Calculated properties

TlSe3Cl in R3m by DFT-PBEsol (remark: doubtful) => orientationally averaged electronic relative permittivity ε_r,∞ 7.407, directionally averaged long-wavelength refractive index 2.721
SrAlF6 in Fm-3m, ε_biax = +1.2% in the (001) plane by PET-MAD-S 1.6 (machine-learned potential) => lowest q = 0 optical phonon frequency ν_opt (minus sign if imaginary) -56.66 1/cm
YRhPdZn in F-43m by DFT-PBEsol (remark: without LO-TO splitting) => highest phonon wavenumber at q = 0 (without LO–TO splitting) 194 1/cm
CdGeN2 in I-42d by RPA@r²SCAN => formation enthalpy -0.06 eV/atom
Ba2MgO3 in P-3m1 by WC => average volume per atom 16.8 Å3/atom
MgZnS2 in P3m1, under an applied pressure of 8 GPa by PBEsol+D3(BJ) => average volume per atom 18.5 Å3/atom
Na2YGaS4 in I-4 by r²SCAN+D3(BJ) (remark: doubtful: it relaxed to a cell whose proportions differ from the given one's by over 8%) => formation enthalpy -1.54 eV/atom
HfW2VC4 in P4/mmm, on the lattice of HfTa2VC4 by DFT (r2SCAN) => mean nearest-neighbour (NN) spacing 2.221 angstrom, mean W-site bond distance (CN = 6) 2.222 angstrom
Ba3In4O9 in R-3, using the Ba3Sc4O9 cell parameters by DD-r²SCANH => calculated direct gap E_g,dir 4.510 eV
RbI in P63/mmc by PET-OMAD-S (machine-learned potential) => θ_D from elastic constants 99.22 K [measured: RbI (NaCl type, Fm-3m): Debye temperature = 115 K]
IrGe in P4/nmm by hybrid DFT (HSE06) => average volume per atom 14.9 Å3/atom [measured: IrGe (Pnma): volume = 15.37 Å³/atom (diffraction)]
Ca4P2ClBr in P2/m by PET-OMAD-S+D3(BJ) (machine-learned potential) => formation enthalpy -1.76 eV/atom